* In3AsSb2 (P3m1), (0001) biaxial strain, ε = +1%: DFT (PBEsol) lattice parameter a 4.557 Å, c-axis lattice parameter 10.99 Å, density 5.570 g/cm³, avg. NN distance rNN 2.740 Å, shortest In–neighbor distance in the first coordination shell 2.643 Å, maximum first-shell In–neighbour separation r_max 2.831 Å
* BaZrO2Se (P4/mmm), under an applied pressure of 10 GPa: DFT (PBEsol) lattice parameter a 4.175 Å, c-axis lattice parameter 5.097 Å, density 6.345 g/cm³, avg. NN distance rNN 2.353 Å, shortest Se–neighbor distance in the first coordination shell 2.548 Å, maximum first-shell Se–neighbour separation r_max 2.548 Å
* B1 quicklime, (001) biaxial strain, ε = +3%: PBEsol+D4 energy difference ΔE with respect to the unstrained lattice 17.67 meV/atom, mean in-plane stress (negative in compression) 6.529 GPa
* SnGe (Pmma), +0.8% [100] uniaxial strain: DFT (PBEsol) energy difference ΔE with respect to the unstrained lattice 0.321 meV/atom, uniaxial stress (tension positive) 0.556 GPa
* Mo4FeS8 (F-43m), with the lattice vectors of V4FeS8: DFT (PBEsol) computed electronic band gap 0.00 eV
* eta2-AlCu (C2/m), P-1 before relaxation: PBE+D3 average DOS within approximately ±0.2 eV of the Fermi level 0.214 states/eV per atom
* CoCdSb2S2 (Pm): PET-OMat-S (machine-learned potential) heat of formation -0.18 eV atom⁻¹
* HfZrTi2O8 (C222), (100) biaxial strain, ε = +1%: vdW-DF energy difference ΔE with respect to the unstrained lattice 1.535 meV/atom, mean in-plane stress (negative in compression) 1.842 GPa
* MoPd2NiGe2 (P-4m2), (100) biaxial strain, ε = -0.8%: DFT (PBEsol) mean in-plane stress (negative in compression) -0.742 GPa
* K2TaNbO6 (P4/mmm): mBJ (remark: doubtful) me* 0.53 m0
* Cu2CdSnO4 (C2/m): DFT (PBEsol) atomic volume 13.9 Å³ per atom
* beta-magnesium hydride (Pa-3): DFT (r2SCAN) atomic volume 9.1 Å³ per atom; vs observed: MgH2 (P42/mnm): volume = 10.27 Å³/atom (diffraction)
* ScCu2InO4 (C2/m), +1% uniaxial strain along [001]: DFT (PBEsol) me* 0.51 m0
* GeSi5C5Sn (P3m1), +1% biaxial strain in the (0001) plane, other dimensions held: DFT (PBE) average DOS within approximately ±0.4 eV of the Fermi level 0.116 states/eV per atom, energy difference ΔE with respect to the unstrained lattice 2.588 meV/atom, mean in-plane stress (negative in compression) 3.167 GPa
* A-lanthana: DFT (PBE) lattice parameter a 3.938 Å, c-axis lattice parameter 6.182 Å, density 6.517 g/cm³, avg. NN distance rNN 2.443 Å, smallest separation between any lanthanum atom and another atom 2.368 Å; vs observed: a = 3.95, c = 6.15 Å (La2O3 type), density = 6.51 g/cm³ (theoretical full density)
* Ti3CoSi8 (Pm-3m): PET-OMat-S (machine-learned potential) lowest zone-centre optic mode frequency (negative when imaginary) -74.38 cm-1
* ZrTi4V2N7 (R3m), (0001) biaxial strain, ε = +2%: WC average DOS within approximately ±0.4 eV of the Fermi level 0.565 states/eV per atom
* 21R-silicon carbide: TPSS (remark: doubtful: it includes the strain energy of another functional's geometry) heat of formation -0.37 eV atom⁻¹; vs observed: SiC (phase not stated): formation enthalpy = -15 kcal/mol (298 K)
* SrPbTi2O6 (P4/mmm): DFT (r2SCAN) (remark: doubtful) directionally averaged hole effective mass (harmonic mean) 1.413 m0
* RbNa5S6 (Amm2), (010) biaxial strain, ε = -1.5%: WC me* 0.34 m0
* SrCu2As2 (P-3m1): CHGNet 0.3.0 (machine-learned potential) atomic volume 21.1 Å³ per atom
* FePb3S4 (Cmmm): DFT (PBE) computed electronic band gap 0.00 eV
* Ge5Si3 (P3m1), under an applied pressure of 4 GPa: hybrid DFT (HSE06) computed electronic band gap 0.79 eV
* V3Fe3Co2 (P-4m2): DFT-LDA (remark: doubtful: it includes the strain energy of another functional's geometry) heat of formation -0.09 eV atom⁻¹
* MoWO5 (Cmmm): LAK (remark: doubtful: it includes the strain energy of another functional's geometry) heat of formation -2.06 eV atom⁻¹
* Sc3TiN4 (Pm-3m): DFT (PBEsol) GH 184.2 GPa, Hill Young's modulus EH 437.6 GPa, single-crystal elastic constant C11 486.3 GPa, single-crystal elastic constant C12 107.4 GPa, single-crystal elastic constant C44 180.7 GPa
* rock-salt LaP (Fm-3m), +1.2% biaxial strain in the (001) plane: DFT (PBE) energy difference ΔE with respect to the unstrained lattice 4.299 meV/atom, mean in-plane stress (negative in compression) 2.022 GPa
* Pb2SeTe (P4mm), +0.5% [001] uniaxial strain: DFT (PBEsol) energy difference ΔE with respect to the unstrained lattice 0.173 meV/atom, uniaxial stress (tension positive) 0.368 GPa
* YInSe2Cl2, 2D form: RPBE (remark: doubtful) electron affinity (EA) 3.96 eV
* LaY2 (P-6m2), -1.2% [11-20] uniaxial strain: DFT (PBE) computed electronic band gap 0.00 eV
* La4Zr3O12 (R-3): DFT (PBEsol) lattice parameter a 5.805 Å, c-axis lattice parameter 26.39 Å, density 6.606 g/cm³, avg. NN distance rNN 2.139 Å, shortest Zr–neighbor distance in the first coordination shell 2.048 Å, maximum first-shell Zr–neighbour separation r_max 2.160 Å
* Ru5Rh (P-3m1), (0001) biaxial strain, ε = -1.2%: r2SCAN+rVV10 average DOS within approximately ±0.4 eV of the Fermi level 0.846 states/eV per atom, energy difference ΔE with respect to the unstrained lattice 8.751 meV/atom, mean in-plane stress (negative in compression) -8.760 GPa